Computed values

CoB (cobalt boride) (Pnma)
functional: hybrid DFT (HSE06)
volume: 7.4 Å³/atom
lab value: volume 7.86 Å³/atom (diffraction)

Pt-Pd-In compound PtPdIn (C2/m)
functional: HISS
volume: 16.4 Å³/atom

post-perovskite CaPtO3
functional: PET-MAD-S 1.6 (machine-learned potential)
volume: 11.5 Å³/atom
lab value: volume 11.40 Å³/atom (diffraction)

Ba2Sr2AsSbBr2 (P2/m)
functional: PET-MAD-S 1.6 (machine-learned potential)
volume: 38.2 Å³/atom

ordered Mn2FeGe0.5Si0.5 (P-4m2), under 8 GPa
functional: DFT (r2SCAN)
remark: doubtful
volume: 11.2 Å³/atom

GePb2 (P3m1)
functional: DFT (r2SCAN)
volume: 35.2 Å³/atom

CdAt2 (R-3m), at 0.5 GPa
functional: rVV10
volume: 38.8 Å³/atom

Ti2AlN MAX phase
functional: r2SCAN-L
volume: 13.0 Å³/atom

stannite Cu2ZnSiTe4
functional: DFT (LDA)
volume: 25.7 Å³/atom

In6WO12 (indium tungsten oxide) (R-3), -3% (0001) biaxial strain
functional: DFT (r2SCAN)
volume: 11.9 Å³/atom
lab value: unstrained In6WO12 (R-3): volume 12.19 Å³/atom (diffraction)

Ir-Al compound IrAl7 (Cmmm)
functional: SG4
volume: 15.1 Å³/atom

In2NSb (Pmc21)
functional: DFT (PBEsol)
volume: 23.5 Å³/atom

Sr3SSe2 (P-3m1)
functional: hybrid DFT (HSE06)
volume: 29.7 Å³/atom

Sb4Se4Br3Cl (P3m1)
functional: r2SCAN+D3(BJ)
volume: 29.5 Å³/atom

Sc-Ag-Ga compound Sc2AgGa (Fm-3m)
functional: MACE-MPA-0 (machine-learned potential)
volume: 19.7 Å³/atom

Fe-V compound FeV (Pm-3m), -3% (001) biaxial strain
functional: DFT (LDA)
remark: doubtful
volume: 11.0 Å³/atom
lab value: unstrained FeV (Pm-3m): volume 12.32 Å³/atom (diffraction)